Ag(C8H6ON4S)(PF6) (Cm): theory against experiment

Volume
- calculated, r2SCAN+rVV10: 10.51 Å³/atom
- measured: 11.28 Å³/atom (273 K, diffraction)